Task: estimate the PET-MAD-S 1.6 (machine-learned potential) result for Na2SrSiS4 (space group P-421m).
Answer: volume 27 Å³/atom

Q: What does LDA (VWN) give for Co3Pd (space group Imm2) (collinear AFM, moments changing sign from one (100) plane to the next)?
A: The net magnetic moment is 0.0 μB/atom.

Q: What does PBEsol give for TiW3Co8 (space group P-4m2)?
A: The density is 12.74 g/cm³, the mean distance to the nearest neighbour is 2.431 Å, the lattice constant a is 4.622 Å, the lattice constant c is 6.533 Å and the mean distance from the W site to its 16 nearest neighbours is 2.737 Å.

Q: What does r²SCAN+rVV10 give for CaSnO2 (space group P4mm) (remark: without LO-TO splitting)?
A: The highest zone-center phonon frequency is 492 cm-1.

Q: What does GFN1-xTB (tight binding) give for ordered In0.2Ga0.4Al0.4As (space group I-4m2) (+3% (001) biaxial strain, out-of-plane dimension fixed)?
A: The energy relative to the unstrained cell is 16.45 meV/atom and the mean in-plane stress, positive in tension is 3.489 GPa.

Q: What does PBEsol give for CsBrF (space group I4/mmm)?
A: The static dielectric constant is 10.

Q: What does r2SCAN give for Mg2TeS (space group P-4m2)?
A: The calculated band gap is 2.2 eV.

Task: estimate the PBE result for LuGa3O6 (space group Cm).
Answer: formation energy -2.2 eV/atom

Task: estimate the revPBE result for BaAl2HfO6 (space group R32) (at 4 GPa).
Answer: volume 11 Å³/atom

Q: What does PBEsol give for a two-dimensional structure of BiSbSe2Te?
A: The calculated band gap is 0.8 eV.

Task: estimate the PBE result for a two-dimensional structure of Hg2CrO4 (using the Hg2MoO4 cell parameters) (remark: doubtful).
Answer: mean distance to the nearest neighbour 1.804 Å, height between the outermost atoms 5.458 Å and mean distance from the Cr site to its 4 nearest neighbours 1.673 Å

Q: What does PBEsol give for NiAs2 (space group Pa-3) (on the lattice of PtAs2)?
A: The density of states within about 0.4 eV of the Fermi level is 0.409 states/eV per atom.

Q: What does PBE+D3(BJ) give for InGaSe2 (space group P-6m2) (+1.6% biaxial strain in the (0001) plane, other dimensions held) (remark: doubtful: the gap is so narrow that the bands may be inverted)?
A: The mean electron effective mass is 0.06 m_e.

Q: What does PBE give for ordered InP0.4As0.6 (space group Imm2) (remark: doubtful)?
A: The shear modulus (Hill average) is 27.35 GPa, the Young's modulus (Hill average) is 69.91 GPa, the Poisson's ratio (Hill average) is 0.278, the Vickers hardness (empirical estimate) is 4.130 GPa, the longitudinal speed of sound in a polycrystal is 4.196 km/s and the transverse speed of sound in a polycrystal is 2.327 km/s.

Q: What does PBEsol give for Fe2PtNi9 (space group P4/mmm)?
A: The lattice constant a is 3.531 Å, the lattice constant c is 10.54 Å, the density is 10.55 g/cm³, the mean distance to the nearest neighbour is 2.455 Å, the shortest distance from Ni to its first shell of neighbours is 2.440 Å and the longest distance from Ni to its first shell of neighbours is 2.563 Å.

Q: What does r2SCAN give for defect chalcopyrite cadmium selenogallate (+2% (110) biaxial strain, out-of-plane dimension fixed)?
A: The hole mass (harmonic mean over directions) is 0.406 m_e, the energy relative to the unstrained cell is 5.280 meV/atom and the mean in-plane stress, positive in tension is 1.717 GPa.

Q: What does r²SCAN+D3(BJ) give for α-dirhodium trioxide (+3% (0001) biaxial strain) (remark: without LO-TO splitting)?
A: The highest zone-center phonon frequency is 607 cm-1.

Task: estimate the r2SCAN result for 3C-metallic silver.
Answer: volume 17 Å³/atom
Measurements on it find a volume of 17.05 Å³/atom (293 K, diffraction).

Task: estimate the rigid-ion Morse (force field) result for Sr2CaTi3O9 (space group P4/mmm).
Answer: volume 12 Å³/atom

Q: What does LDA give for BeMg (space group P-6m2) (under 8 GPa pressure)?
A: The volume is 13 Å³/atom.

Task: estimate the r2SCAN result for LiTiCo6C2 (space group P4/mmm) (remark: doubtful).
Answer: volume 11 Å³/atom

Task: estimate the PBE+D3(BJ) result for TiSn3S5Se3 (space group P3m1) (uniaxially strained by +2.4% along [1-100], zero transverse strain) (remark: doubtful: the cells may differ in a second way, such as a distortion that only some of them made, so their differences needn't come from the stated change).
Answer: mean distance to the nearest neighbour 2.575 Å

Q: What does PBE give for Ga2AlP3 (space group C222) (+1.5% (010) biaxial strain)?
A: The lattice constant a is 5.590 Å, the lattice constant b is 16.30 Å, the lattice constant c is 5.584 Å, the density is 3.386 g/cm³, the mean distance to the nearest neighbour is 2.394 Å and the shortest distance from Al to its first shell of neighbours is 2.392 Å.

Q: What does PBEsol give for Zn2HfSnO6 (space group P21/c) (-3% (010) biaxial strain)?
A: The longest distance from Sn to its first shell of neighbours is 2.068 Å and the strain normal to the (010) plane is 2.406 %.

Task: estimate the PBEsol result for GeSi2C2Sn (space group Cm) (+1.5% uniaxial strain along [010], other dimensions held).
Answer: density of states within about 0.2 eV of the Fermi level 0.099 states/eV per atom, energy relative to the unstrained cell 1.898 meV/atom and uniaxial stress, positive in tension 2.859 GPa

Task: estimate the PBEsol result for MnZnS2 (space group Cm) (+2% (010) biaxial strain, out-of-plane dimension fixed).
Answer: net magnetic moment 0.0 μB/atom

Q: What does PET-OMat-S (machine-learned potential) give for β1-NiZn (space group P4/mmm)?
A: The volume is 12 Å³/atom.
When it is measured, the volume is 12.19 Å³/atom (diffraction).

Q: What does PBE give for NbVO5 (space group Cm) (under 16 GPa pressure)?
A: The volume is 12 Å³/atom.

Task: estimate the LDA+SOC result for SiGa (space group Pm-3m) (remark: doubtful).
Answer: density of states within about 0.2 eV of the Fermi level 0.450 states/eV per atom

Task: estimate the PBEsol result for HfTa3C2N2 (space group P3m1).
Answer: density of states within about 0.2 eV of the Fermi level 0.449 states/eV per atom

Q: What does PBEsol give for MnCo2B (space group Pnma)?
A: The density is 8.166 g/cm³, the mean distance to the nearest neighbour is 2.050 Å, the lattice constant a is 5.236 Å, the lattice constant b is 6.484 Å, the lattice constant c is 4.399 Å and the mean distance from the Mn site to its 2 nearest neighbours is 2.133 Å.

Q: What does LDA give for SiH (space group P-3m1) (-3% (0001) biaxial strain)?
A: The lowest optical phonon at the zone centre (negative if imaginary) is 404.0 cm⁻¹.